First-principles data

pseudomorphic monolayer of Au on W(110) / r2SCAN+rVV10 (remark: the added element's arrangement is assumed) / work function: 5.00 eV
pseudomorphic monolayer of Au on Ru(0001) / RPBE (remark: the added element's arrangement is assumed) / work function: 4.87 eV
AlPd (P2₁3), (110)-oriented surface, outer planes as cut: Pd/Pd/AlPd/Al at depths of 0.0/0.3/1.0/1.7 Å / r2SCAN+rVV10//rev-vdW-DF2 (remark: not checked against measurements) / work function: 4.53 eV
TiAl₃ (I4/mmm), (103)-oriented surface, outer planes as cut: Al/Ti/Al/Al at depths of 0.0/0.6/1.1/1.7 Å, axes: 3.8 × 3.8 × 8.6 Å / r2SCAN+rVV10//rev-vdW-DF2 (remark: not checked against measurements) / work function: 4.23 eV
TaSi2 (P6422), (10-11) surface, outer planes as cut: Si/Si/Si/Si at depths of 0.0/0.6/0.7/1.3 Å / optB88-vdW//rev-vdW-DF2 (remark: not checked against measurements) / work function: 5.17 eV [experimental value: TaSi2 (P6222): work function 4.71 eV (298 K)]
RuSi (Pm3̄m), (110)-oriented surface, 16.5 Å thick slab, relaxed (1×1) surface cell, cleaved between planes 2.06 Å apart, both surfaces terminated by Ru and Si / DFT (r2SCAN) / work function: 4.98 eV
IrSi (Pnma), (101)-oriented surface, outer planes as cut: Si/Si/Ir2/Ir at depths of 0.0/0.5/0.7/2.4 Å, axes: 5.6 × 3.3 × 6.3 Å / r2SCAN+rVV10//rev-vdW-DF2 (remark: not checked against measurements) / work function: 5.20 eV [experimental value: IrSi (Pnma): work function 5.08 eV (photoemission in UHV)]
WAl5 (P6322), (10-12) surface, outer planes as cut: Al2/AlW/Al2/Al2 at depths of 0.0/0.5/1.0/1.5 Å / r2SCAN+rVV10//rev-vdW-DF2 (remark: not checked against measurements) / work function: 4.49 eV